First-principles data

| formula | space group | system | method | volume [A^3/atom] | observed |
|---|---|---|---|---|---|
| AgTi2 | I4/mmm | P = 4.5 GPa | PET-OMat-S (machine-learned potential) | 16.6 | - |
| WS3 | Pm-3m | +1.2% biaxial strain in the (111) plane | GFN1-xTB (tight binding) | 25.6 | - |
| rock salt AgF | - | - | PBE | 15.7 | volume 14.89 Å³/atom (diffraction) |
| wurtzite InAs | - | - | PBE | 29.5 | InAs (F-43m): volume 27.79 Å³/atom (diffraction) |
| LuCo9Ge2 | I41/amd | - | PBE | 12.6 | - |
| B2 RuNb | - | - | PBE | 15.9 | volume 16.14 Å³/atom (diffraction) |
| NiCoIrSi6 | Imm2 | - | MACE-MPA-0 (machine-learned potential) | 14.0 | - |
| Sn5SSe2Te2 | Imm2 | +1% biaxial strain in the (100) plane | PBEsol | 28.0 | - |
| ordered W0.5Mo0.5S2 | Pm | - | PBE+D3(BJ) | 17.3 | - |
| MnTiS2Br2 | Pmm2 | - | LDA | 20.3 | - |
| Si2GeC | P63mc | biaxial ε_∥ = +4.5%, (0001) plane | GFN1-xTB (tight binding) | 17.8 | - |
| ordered MgS0.25Te0.75 | P-4m2 | - | PBEsol | 30.2 | - |